LaF3 (P63/mmc): calculated and measured properties

### Lattice constant a
| source | value | notes |
|---|---|---|
| hybrid DFT (HSE06) | 4.163 Å | calculated |
| DFT (PBEsol) | 4.124 Å | calculated |
| experiment | 4.149 Å | 290 K, Z=2 subcell |
| experiment | 4.148 Å | tysonite, hexagonal |

### Lattice constant c
| source | value | notes |
|---|---|---|
| DFT (PBEsol) | 7.282 Å | calculated |
| hybrid DFT (HSE06) | 7.348 Å | calculated |
| experiment | 7.354 Å | diffraction |

### Volume
| source | value | notes |
|---|---|---|
| PBE0 | 13.77 Å³/atom | calculated |
| rev-vdW-DF2 | 13.75 Å³/atom | calculated |
| SevenNet-0 (machine-learned potential) | 14.03 Å³/atom | calculated |
| BEEF-vdW | 14.33 Å³/atom | calculated |
| DFT (r2SCAN) | 13.75 Å³/atom | calculated |
| DFT (PBEsol) | 13.45 Å³/atom | calculated |
| PET-MAD-S 1.6 (machine-learned potential) | 13.75 Å³/atom | calculated |
| HSE06+D3 | 13.48 Å³/atom | calculated |
| r²SCAN+D4 | 12.71 Å³/atom | calculated |
| MACE-MPA-0 (machine-learned potential) | 14.02 Å³/atom | calculated |
| hybrid DFT (HSE06) | 13.78 Å³/atom | calculated |
| optB86b-vdW | 13.71 Å³/atom | calculated |
| PBEsol+D3(BJ) | 13.34 Å³/atom | calculated |
| r²SCAN+rVV10 | 13.58 Å³/atom | calculated |
| experiment | 13.70 Å³/atom | diffraction |